DFT results

When SrAg2O2 (P41212) is calculated with DFT-r2SCAN, the atomic volume is 18.5 Å3/atom.
We ran DFT-HSE06 on CsAlI4 (Pnma) and found that its computed smallest valence-to-conduction band separation at the same k-point is 4.20 eV.
When Zr6C5O (C2/m) is calculated with DFT-r2SCAN, the shear modulus is 173 GPa and the modulus of elasticity is 413 GPa.
When orthorhombic SmF3 is calculated with DFT-HSE06 (remark: 4f levels left out), the computed smallest valence-to-conduction band separation at the same k-point is 10.17 eV.
When the (111) surface of Y3BO6 (Cmc21) is calculated with DFT-r2SCAN, the surface energy γ is 1.07 J m-2.
In experiments on Hg(NO3)2 (phase not stated), the density is 4.3 g/cm³ (298 K). We ran r²SCAN+D4 on Hg(NO3)2 (Pa-3) and found that its crystal density is 4.70 g/cm^3 and its E_compound − E_competing phases is -60 meV atom⁻¹.
We ran DFT-r2SCAN on Ti15Ga5Sn4 (Cmcm) and found that its shear modulus is 71 GPa and its modulus of elasticity is 176 GPa.
When In2SeS2 (Cm) is calculated with r²SCAN+rVV10, the net magnetic moment μ is 0.00 Bohr magnetons per atom.
We ran r²SCAN+rVV10 on PbLa2Se4 (I-42d) and found that its ΔH_f is -1.87 eV per atom.
When the Nd2Hf2O7 (331) surface (Fd-3m) is calculated with DFT-r2SCAN, the surface energy γ is 1.40 J m-2.
When BaPbS2 (P21/c) is calculated with r²SCAN+rVV10, the crystal density is 5.57 g/cm^3, the E_compound − E_competing phases is 0 meV atom⁻¹ and the E_coh per atom is 4.43 eV per atom.
We ran DFT-r2SCAN on Hf9Hg5C8 (C2/m) and found that its net magnetic moment μ is 0.00 Bohr magnetons per atom.
When Re2AlGe (P4mm) is calculated with DFT-r2SCAN, the crystal density is 13.80 g/cm^3, the E_compound − E_competing phases is 148 meV atom⁻¹, the E_coh per atom is 5.72 eV per atom and the DOS at the Fermi level is 0.34 per eV per atom.
We ran r²SCAN+rVV10 on a neutral selenium vacancy defect (VSe) in Ba2HgSe2 (P42/mcm) (Se-rich regime) and found that its defect formation energy is 3.89 eV.
Experimentally, Mn3Al2Si3O12 (Ia-3d) has a volume of 9.83 Å³/atom (293 K, diffraction). We ran r²SCAN+U on Mn3Al2Si3O12 (Ia-3d) and found that its atomic volume is 9.8 Å3/atom.
When IrPd20AgGe8Te6 (Cm) is calculated with DFT-r2SCAN, the net magnetic moment μ is 0.00 Bohr magnetons per atom.
Experimentally, Hg0.2Cd0.8Te (alloy, F-43m) has a band gap of 1.05 eV (300 K, optical transmission). We ran DFT-HSE06 on ordered Hg0.2Cd0.8Te (R3m) and found that its computed smallest valence-to-conduction band separation at the same k-point is 1.03 eV.
We ran DFT-r2SCAN on LaYCu6Ga4Rh4O24 (P2/m) and found that its computed band-gap energy is 0.17 eV.
We ran DFT-HSE06 on Mg6TiO8 (Fm-3m) and found that its ΔH_f is -2.87 eV per atom.
When Ca5Si2O8(O2) (P21/c) is calculated with DFT-HSE06, the net magnetic moment μ is 0.00 Bohr magnetons per atom.
We ran DFT-HSE06 on Be(NO3)2 (I-42d) and found that its computed band-gap energy is 5.87 eV.
We ran r²SCAN+D4 on Ta2Sb3S4 (P-1) and found that its ΔH_f is -0.78 eV per atom.
We ran DFT-HSE06 on Cs2HgCl4 (Pnma) and found that its computed band-gap energy is 4.23 eV.
We ran r²SCAN+U on MgV2O6 (P-1) and found that its shear modulus is 10 GPa and its modulus of elasticity is 27 GPa.